Calculated properties

Task: estimate the DFT-HSE06 result for RbYO2 (R-3m).
Answer: calculated min. direct gap 5.34 eV

Task: estimate the DFT-HSE06 result for the cesium copper magnesium selenide CsCuMgSe2 (I-4m2).
Answer: cell volume per atom 26.8 Å³ per atom

Task: estimate the DFT-r2SCAN result for Ti2Be2Ge (Cmmm).
Answer: magnetic moment 0.00 μB/atom

Q: What does DFT-r2SCAN give for the Pa-Ni-Ga compound Pa3Ni6Ga5 (Immm)?
A: The cell volume per atom is 15.4 Å³ per atom.

Q: What does r2SCAN+rVV10 give for GaHf2GeTe2 (P-4m2)?
A: The calculated band gap is 0.00 eV.

Task: estimate the vdW-DF-cx result for PtTe (R-3m).
Answer: cell volume per atom 22.7 Å³ per atom
Measurements on it find a volume of 22.65 Å³/atom (diffraction).

Task: estimate the r2SCAN+rVV10 result for GaHf2SbTe2 (P-4m2).
Answer: magnetic moment 0.00 μB/atom

Q: What does DD-r2SCANH with spin-orbit coupling give for wolframite-type GaTaO4 (P2/c)?
A: The E_g^dir − E_g (DD-r2SCANH) is 0.20 eV.

Task: estimate the r2SCAN+rVV10, from the optical spectrum result for the thorium copper silicide ThCuSi (P63/mmc).
Answer: ω_p,intra 3.29 eV

Q: What does r2SCAN+rVV10 give for Nb2CI2 (P-3m1)?
A: The E_f is -0.57 eV atom⁻¹.

Q: What does DFT-HSE06 give for the barium mercury bromide Ba2HgBr6 (Fm-3m)?
A: The calculated min. direct gap is 2.71 eV.

Task: estimate the rev-vdW-DF2 result for CaSb2Te4 (R-3m).
Answer: magnetic moment 0.00 μB/atom

Q: What does r2SCAN+rVV10 give for rock-salt PbTe (Fm-3m)?
A: The E_compound − E_competing phases is -282 meV atom⁻¹.

Q: What does DFT-r2SCAN give for the calcium ruthenium germanide Ca5Ru2Ge (I4/mcm)?
A: The largest atomic magnetic moment is 0.86 μ_B, the μ_0M is 0.15 T, the unsigned degree of spin polarisation at E_F is 56 % and the energy gain of the FM state over the most stable alternative spin configuration is 8 meV per magnetic atom.

Q: What does r2SCAN+rVV10 give for IBr2Cl (P21/m)?
A: The cell volume per atom is 32.3 Å³ per atom.

Task: estimate the DFT-r2SCAN result for the cesium potassium lanthanum oxide CsKLa2O4 (Pm).
Answer: ε_s 19.5

Task: estimate the DFT-r2SCAN result for the Mg-Ti-Ir compound MgTiIr2 (Fm-3m).
Answer: E_f -0.86 eV atom⁻¹

Q: What does r2SCAN+rVV10 give for Tl2InTe2Se2 (P-4m2)?
A: The calculated band gap is 0.00 eV.

Q: What does DFT-r2SCAN give for tetragonal BaCN2?
A: The electronic dielectric constant is 3.70, the lowest zone-centre optical mode frequency is 91 1/cm, the frequency of the highest optical mode at the Γ point (LO–TO splitting included) is 2080 1/cm and the mean polar phonon frequency is 156 1/cm.

Task: estimate the r2SCAN+rVV10 result for the nickel niobium sulfide NiNb2S5 (Cmcm).
Answer: crystallographic density D_x 4.27 g/cm3, E_compound − E_competing phases 43 meV atom⁻¹, cohesive energy 5.27 eV atom⁻¹ and total density of states (TDOS) at E_F 0.14 per eV per atom

Q: What does DFT-r2SCAN give for LiBaAuSbAs (P4/nmm)?
A: The cell volume per atom is 24.6 Å³ per atom.

Q: What does DFT-r2SCAN give for BaNdInO4 (Cmcm)?
A: The cell volume per atom is 15.9 Å³ per atom.
In experiments on BaNdInO4 (P21/c), the volume is 15.78 Å³/atom (293 K, diffraction).

Task: estimate the DFT-r2SCAN result for AcPO4 (Cmcm).
Answer: magnetic moment 0.00 μB/atom

Task: estimate the DFT-r2SCAN result for SnGeO3 (R-3).
Answer: mean LO-phonon energy E_LO 70 meV

Q: What does DFT-HSE06 give for the lithium strontium copper hydride LiSr2CuH6 (Fm-3m)?
A: The calculated band gap is 1.56 eV.

Task: estimate the r2SCAN+rVV10, for the best-conducting or the mean polarisation result for CsScF3 (P63/mmc).
Answer: ħω at interband Im ε = 1 (best-conducting or mean polarization) 8.93 eV and E_pl of the lowest plasmon mode (best-conducting or average polarization) 2.97 eV

Q: What does DFT-r2SCAN give for the hafnium zirconium mercury boride Hf2ZrHgB4 (P-6m2)?
A: The calculated band gap is 0.00 eV.

Task: estimate the r2SCAN+rVV10 result for the cesium platinum fluoride Cs2PtF6 (P-3m1).
Answer: cell volume per atom 17.9 Å³ per atom

Q: What does r2SCAN+rVV10 give for CdI2-type MnI2?
A: The maximum eigenvalue of the hole effective-mass tensor is 5.44 m_0, the separation ΔE between the top valence band and the next lower band at the hole band edge is 0.12 eV, the closest approach in energy of the next band to the lowest conduction band in the vicinity of the CBM is 0.00 eV and the minimum splitting between the top two valence bands near the VBM is 0.00 eV.

Q: What does DFT-r2SCAN give for ScNiC2 (Amm2)?
A: The bulk modulus B_0 is 183 GPa.

Task: estimate the DFT-r2SCAN result for the barium calcium phosphide BaCa2P2 (P-3m1).
Answer: dimensionless Fröhlich parameter α (electrons) 1.62, E_b of the large electron polaron 50.6 meV, optical dielectric constant entering the Fröhlich polaron model 6.08, static relative permittivity ε_s entering the polaron model 14.1 and mean LO-phonon energy E_LO 30 meV

Task: estimate the DFT-r2SCAN result for KNaLiPd3 (R3m).
Answer: crystallographic density D_x 5.63 g/cm3, cohesive energy 2.80 eV atom⁻¹ and total density of states (TDOS) at E_F 0.248 per eV per atom